r²SCAN run on Al2Ga4P3As3 (P1) finished: GH = 50.87 GPa, E_Hill = 126.1 GPa, maximum phonon frequency at Γ (simulation cell) = 423.4 cm-1, ν (Hill average) = 0.240, hardness (Vickers, empirical estimate) = 7.681 GPa, longitudinal sound speed in the polycrystalline material = 5.965 km/s
LDA run on PtCu3 (P2/m), (100) surface, t_film = 8.4 Å finished: electronic density of states near the Fermi level (within about 0.2 eV) = 0.495 states/eV per atom
SevenNet-0+D3(BJ) (machine-learned potential) run on Sn3S2Se4 (C2/m) finished: GH = 14.33 GPa, E_Hill = 37.38 GPa, ν (Hill average) = 0.304
PW91 run on Ca4Ti2SiGeO12 (I4/mmm) (remark: doubtful: it includes the strain energy of another functional's geometry) finished: E_form = -2.80 eV per atom
HSE06@PBE run on MgHgSe2 (R3m), (11-20) surface, 8.6 Å film finished: electron affinity (EA) = 4.19 eV
GGA-PBE run on Ni3Ga4 (C2/m), (001) surface, 9.3 Å film finished: average nearest-neighbor distance = 2.410 Å, film thickness (nucleus to nucleus) = 7.543 Å, smallest interatomic separation = 2.380 Å
PET-MAD-S 1.6 (machine-learned potential) run on SnCuPF (P4/mmm) finished: GH = 35.17 GPa, E_Hill = 90.92 GPa, c11 = 98.14 GPa, c12 = 38.32 GPa, c13 = 34.80 GPa, c33 = 320.1 GPa
GGA-PBE run on Na2Au2TeSe (Amm2), (010) surface, t_film = 4.7 Å finished: average nearest-neighbor distance = 2.677 Å, film thickness (nucleus to nucleus) = 3.481 Å, smallest interatomic separation = 2.449 Å
r²SCAN run on LiPd2Cu (Fm-3m) (remark: doubtful) finished: electronic density of states near the Fermi level (within about 0.2 eV) = 0.372 states/eV per atom, average vF = 3.207 10⁵ m/s
GGA-PBE run on C40 NbSi2 (P6422) finished: electronic density of states near the Fermi level (within about 0.2 eV) = 0.391 states/eV per atom
r²SCAN run on face-centered cubic La, yttrium on a lattice site, 1 out of 27 (remark: doubtful: the cells may differ in a second way, such as a distortion that only some of them made, so their differences needn't come from the stated change) finished: electronic density of states near the Fermi level (within about 0.4 eV) = 1.537 states/eV per atom
GGA-PBEsol run on MgLiSn (F-43m), (110) surface, t_film = 6.7 Å finished: average nearest-neighbor distance = 2.713 Å, film thickness (nucleus to nucleus) = 6.205 Å, smallest interatomic separation = 2.589 Å
GGA-PBEsol run on MgZnSSe (P3m1), (11-20) surface, 4.0 Å film finished: electron affinity (EA) = 3.30 eV
LDA run on Li3PS4 (I-42m), (100) surface, t_film = 11.2 Å finished: computed min. direct gap = 2.082 eV
GGA-PBEsol run on Co2Cu2Al (Imm2), (110) surface, t_film = 8.3 Å finished: net magnetic moment μ = 0.56 μB per atom
GGA-PBEsol run on PdAu, (001)-cut slab, ~12 Å thick ({111} of the parent cubic lattice), outermost Pd replaced by Pt finished: work function Φ = 5.68 eV
GGA-PBEsol run on Al3Ga3As4P2 (Cm) finished: E_form = -0.40 eV per atom
LDA run on Al3Co (Pm-3m), (111) surface, t_film = 10.8 Å finished: specific surface energy = 0.99 J/m^2
GGA-PBE run on Co2Cu3 (Immm), (001) surface, t_film = 6.1 Å finished: electronic density of states near the Fermi level (within about 0.2 eV) = 0.814 states/eV per atom, spin polarisation in the vicinity of the Fermi level = -59.75 %, maximum site-projected spin moment = 1.645 μ_B
PBEsol+D3 run on GaAl2As3 (P3m1), neutral vacancy on the arsenic sublattice (next to 3 Al and 1 Ga), 24-atom supercell (remark: doubtful: the moment doesn't fit the electron count, so bands are partly filled on this k-mesh) finished: total spin magnetic moment of the cell = 0.822 μ_B, maximum site-projected spin moment = 0.143 μ_B
PBE+D3 run on Ga2Al2PAs3 (P1), neutral gallium antisite on the arsenic site (site 3 of 3), 32-atom supercell finished: computed widest band gap in the vicinity of the Fermi level = 0.342 eV, computed energy gap between occupied and unoccupied states = 0.000 eV
PET-OMat-S (machine-learned potential) run on K4I3Cl (Im-3m) finished: GH = 5.63 GPa, E_Hill = 14.79 GPa, c11 = 33.02 GPa, c12 = 3.31 GPa, c44 = 2.54 GPa, maximum phonon frequency at Γ (simulation cell) = 103.8 cm-1
Stillinger-Weber (force field) run on CdHgTe2 (R3m) finished: atomic volume = 33.8 Å^3/atom
WC run on VWGe2Si2 (Cmmm), (010) surface, t_film = 16.1 Å finished: electronic density of states near the Fermi level (within about 0.2 eV) = 0.491 states/eV per atom
r2SCAN+rVV10 run on LaCu2Ge2 (I4/mmm), (100) surface, t_film = 6.4 Å finished: work function Φ = 4.04 eV
LDA run on cubic diamond (C), (111) surface, 18.6 Å film with H-terminated surfaces finished: computed E_gap = 2.69 eV [expt.: bulk C (diamond, Fd-3m): band gap 5.4 eV (300 K)]
LDA run on Ni2SbTe2 (P63/mmc), manganese substitutional on nickel, 25% Mn substitution finished: electronic density of states near the Fermi level (within about 0.4 eV) = 0.585 states/eV per atom, spin polarisation in the vicinity of the Fermi level = -4.60 %, total spin magnetic moment of the cell = 3.442 μ_B, maximum site-projected spin moment = 3.605 μ_B
HSE06@PBE run on CdCl2 (R-3m), 2D form, N = 4 layers finished: computed E_gap = 4.89 eV [expt.: bulk CdCl2 (R-3m): band gap 6.4 eV (single crystal, near-normal-incidence reflectance)]
LDA run on CdTiCl6 (C2), 2D form, layer count 1 finished: electron affinity (EA) = 6.05 eV
PET-OMat-S (machine-learned potential) run on MgCdZn2S4 (P3m1), (11-20) surface, t_film = 9.8 Å finished: specific surface energy = 0.35 J/m^2
HSE06@PBE run on HfGeO4 (Cmmm), (100) surface, 6.6 Å film finished: computed E_gap = 3.18 eV
GGA-PBEsol run on PdNi (C2/m), (100) surface, t_film = 12.8 Å finished: specific surface energy = 1.86 J/m^2